First-principles data

crystal & symmetry & theory & remark & mean atomic volume [Å^3/atom] & experiment \\
\hline
Ga3AlCa4O10 & C2, #5 & r2SCAN & - & 11.9 & - \\
ZrHf3N & Pm-3m, #221 & HISS & - & 18.4 & - \\
SnHgLa4Mg2 & Pmmm, #47 & OFR2 & doubtful: the cell isn't fully relaxed & 29.7 & - \\
Pd3Zn2O8 & C2/m & MACE-MPA-0 (machine-learned potential) & - & 11.8 & - \\
BiIn2S & Fddd, #70 & HSE06 & - & 26.5 & - \\
SnRh2Ti & Immm, #71 & r2SCAN & - & 15.5 & - \\
MoVS3Se & Cm, #8 & rev-vdW-DF2 & - & 17.8 & - \\
LaYNi4Sn2 & P-6m2 & r2SCAN & - & 18.8 & - \\
MnTa3 & P4/mmm, #123 & MACE-MPA-0 (machine-learned potential) & - & 16.3 & - \\
YbNiAl & P-62m & r2SCAN & - & 17.5 & - \\
Pb2SrF6 & Immm, #71 & LDA & - & 16.2 & - \\
CdHgO2 & Pmmn & LDA & - & 12.9 & CdHgO2 (C2/m): volume 15.04 Å³/atom (diffraction) \\